crystal; space group; case; method; remark; result; experiment
SrAuIn2Ge; I4mm; +1% uniaxial strain along [110], other dimensions held; HSE06; -; calculated E_gap 0.00 eV; -
MgScCu; P-62m; on the lattice of MgScRh; r2SCAN+rVV10; -; density of states within about 0.2 eV of the Fermi energy 0.865 states/eV per atom; -
MgCd3; I4/mmm; on the lattice of MgAg3; HSE06; -; calculated E_gap 0.00 eV; unstrained MgCd3 (DO_19, P63/mmc): band gap = 0 eV (a metal, no gap)
Ti2PdAl3; R-3m; -; EAM (force field); doubtful: it relaxed to a cell whose proportions differ from the given one's by over 8%; bulk modulus B 69 GPa; -
BaPbF6; R-3m; on the lattice of BaSnF6; HSE06+BSE; -; "lowest direct exciton binding energy 1.893 eV; energy of the first bright exciton 4.119 eV; real part of the complex refractive index at 589 nm with excitonic effects 1.711"; -
CsLiZnSe2; I-4m2; -; PBEsol; -; "harmonic mean of the directional hole effective masses 0.526 m_0; GH 19.59 GPa; E_VRH 48.02 GPa; second-order elastic constant C11 65.59 GPa; second-order elastic constant C12 10.87 GPa"; -
BeZn2Te3; P3m1; at 2 GPa; r2SCAN; without LO-TO splitting; ω_max(Γ) 479 cm-1; -
CaZn2P2; P-3m1; -3% biaxial strain in the (0001) plane; PBEsol; doubtful; κph ∥ c at 300 K 5.366 W/m·K; unstrained CaZn2P2 (P-3m1): thermal conductivity = 3.3 W/(m K) (295 K, experimental lattice thermal conductivity)
Li2BaTiO4; I-42m; -; LDA+U; -; calculated E_gap 4.50 eV; -
RuIn3; P4_2/mnm; +3.6% shear strain between [001] and [110]; PBEsol; -; lowest ω_opt(Γ) (< 0 if imaginary) 47.35 cm-1; -
MgZr2Ti; P4/mmm; -; TPSS; -; density of states within about 0.2 eV of the Fermi energy 0.931 states/eV per atom; -
GaAl4As4Sb; I-4m2; -; r2SCAN; -; harmonic mean of the directional hole effective masses 0.236 m_0; -
L21 NbRu2Al; -; +1% biaxial strain in the (001) plane; PBEsol; without LO-TO splitting; ω_max(Γ) 307 cm-1; -
α-beryllium monoxide; -; -; HSE06+BSE; -; "lowest direct exciton binding energy 0.692 eV; energy of the first bright exciton 8.830 eV; real part of the complex refractive index at 589 nm with excitonic effects 1.809"; exciton binding energy = 175 meV (wurtzite), refractive index = 1.719 (bromellite (wurtzite type), at 589 nm)
Ga2AlPAs2; I-4m2; -0.8% biaxial strain in the (001) plane; PBEsol; -; atomic volume 21.7 Å^3/atom; -
Y3AgAl3Ge2; P-62m; -; PET-MAD-S 1.6 (machine-learned potential); -; "GH 43.24 GPa; E_VRH 109.4 GPa; second-order elastic constant C11 119.5 GPa; second-order elastic constant C12 58.11 GPa; second-order elastic constant C13 49.51 GPa; second-order elastic constant C33 146.9 GPa"; -
Ir2PdGe3; P4/mmm; -; r2SCAN; -; formation energy per atom 0.02 eV/atom; -
CaTl2I4; C2/m; at 1 GPa; PBEsol; -; atomic volume 36.9 Å^3/atom; -
Fr2Ga2P2O; C2/m; -; r2SCAN; -; harmonic mean of the directional hole effective masses 1.847 m_0; -
Al4N3As; Cm; -; LDA; -; density of states within about 0.2 eV of the Fermi energy 0.053 states/eV per atom; -
CdI2-type vanadium(II) iodide; -; +3% uniaxial strain along [1-100], other dimensions held; r2SCAN+D3(BJ); -; lowest ω_opt(Γ) (< 0 if imaginary) 87.01 cm-1; -
ZrVSb; I4/mmm; -; SOGGA11; -; calculated E_gap 0.00 eV; -
YGaAl2N4; Cm; -; LC-ωPBE; -; calculated E_gap 8.72 eV; -
MnRu2As; Fm-3m; -; SevenNet-0 (machine-learned potential); -; atomic volume 13.7 Å^3/atom; -